DFT results

formula & symmetry & system & theory & remark & result & measured \\
\hline
CdHgZn2Se4 & R3m & - & PBEsol & without LO-TO splitting & highest optical phonon frequency at Γ 222 cm⁻¹ & - \\
Cd3Zn5S8 & P3m1 & - & PET-OMat-S (machine-learned potential) & without LO-TO splitting & highest optical phonon frequency at Γ 325 cm⁻¹ & - \\
trigonal Cd3 Mg3 S4 Se2 & P3m1 & - & PBEsol & - & bulk modulus B$_{0}$ 56 GPa & - \\
trigonal Al1 Mo3 Ni2 & P3m1 & - & r2SCAN & - & density 8.588 g cm⁻³; average nearest-neighbor distance 2.556 Å; lattice parameter a 2.726 Å; lattice parameter c 12.99 Å; average distance from the Mo site to its 12 nearest neighbors 2.783 Å & - \\
ZrSn2Se6 & C2/m & - & optB88-vdW & - & volume per atom 27.2 Å^3/atom & - \\
In3AlP3N & Pmm2 & - & PBEsol & - & calculated band-gap energy 0.00 eV & - \\
rhombohedral Hg6 S3 Se2 Te1 & R3m & - & r2SCAN & - & density 7.643 g cm⁻³; average nearest-neighbor distance 2.613 Å; lattice parameter a 4.324 Å; lattice parameter c 63.81 Å; average distance from the Hg site to its 4 nearest neighbors 2.655 Å & - \\
MgCdSe2 & P-4m2 & - & r2SCAN & - & lattice parameter a 4.279 Å; lattice parameter c 6.007 Å; density 4.449 g cm⁻³; average nearest-neighbor distance 2.594 Å; closest interatomic contact involving cadmium 2.656 Å & - \\
orthorhombic Cd2 Hg2 S3 Se1 & Pmm2 & - & PBEsol & - & modulus of rigidity (Hill average) 15.76 GPa; Hill Young's modulus E$_{H}$ 43.37 GPa; Hill-averaged Poisson ratio 0.376; longitudinal sound speed in the polycrystalline material 3.511 km/s; v$_{t}$ (polycrystal) 1.565 km/s; Θ$_{D}$ (elastic) 177.8 K & - \\
trigonal Ge1 Sn1 & P$\bar{3}$m1 & +0.8% (0001) biaxial strain & BEEF-vdW & - & volume per atom 31.4 Å^3/atom & - \\
BaCaAgAu2 & I-4m2 & - & r2SCAN & - & c-axis resistivity scaling figure of merit (ρ$_{0λ}$) 14.11 10⁻¹⁶ Ω m² & - \\
tetragonal Ni2 Re1 Ti3 & P4/mmm & +1.5% [100] uniaxial strain & HSE06 & - & calculated band-gap energy 0.00 eV & - \\
cubic Hf1 Li1 Rh1 Sn1 & F$\bar{4}$3m & - & PBEsol & - & conduction-band effective mass 2.45 mₑ & - \\
monoclinic Ta2 W3 Zr1 & P2/m & in the unit cell of TiTa$_{2}$W$_{3}$ & PBEsol & - & λ 0.686; electron mean free path at 300 K 5.587 nm & - \\
Cu3Ti-type Cu$_{3}$Sn & - & -0.8% (001) biaxial strain & r2SCAN+SOC & - & volume per atom 14.0 Å^3/atom & unstrained Cu3Sn (Pmmn): volume = 14.05 Å³/atom (diffraction) \\
trigonal Cl4 Ir4 O1 S3 & P3m1 & - & SevenNet-l3i5 (machine-learned potential) & doubtful: it includes the strain energy of another functional's geometry & formation energy -0.15 eV per atom & - \\
YTi2Al6 & P6/mmm & - & MACE-MPA-0 (machine-learned potential) & - & volume per atom 17.4 Å^3/atom & - \\
SrTa2S6 & P-31m & - & r2SCAN & - & directionally averaged hole effective mass (harmonic mean) 0.686 mₑ; maximum phonon frequency at Γ (simulation cell) 391.3 cm⁻¹ & - \\
LuRu2RhB2 & Cmmm & - & BLYP & - & formation energy -0.51 eV per atom & - \\
tetragonal Cd3 Mg2 Se1 Te4 & I$\bar{4}$m2 & - & PBEsol+U & - & calculated band-gap energy 0.95 eV & - \\
Hf2Mo & Cmcm & +2% uniaxial strain along [010] & MACE-MPA-0 (machine-learned potential) & - & strain energy 3.218 meV atom⁻¹; uniaxial stress σ (positive in tension) 2.646 GPa & - \\
hexagonal Al1 Au1 Zr1 & P6$_{3}$/mmc & - & HSEsol & - & bulk modulus B$_{0}$ 145 GPa & - \\
BaAgAuGa2 & Imm2 & - & PBEsol & - & wavenumber of the lowest-lying optical phonon at the Brillouin zone centre (negative if imaginary) 39.24 cm⁻¹; λ 0.560; electron mean free path at 300 K 6.065 nm & - \\
monoclinic K1 Li2 S3 Sb1 Se1 & Cm & - & r2SCAN & - & mean electronic dielectric constant ε$_{∞}$ 4.297; direction-averaged n(0) 2.073 & - \\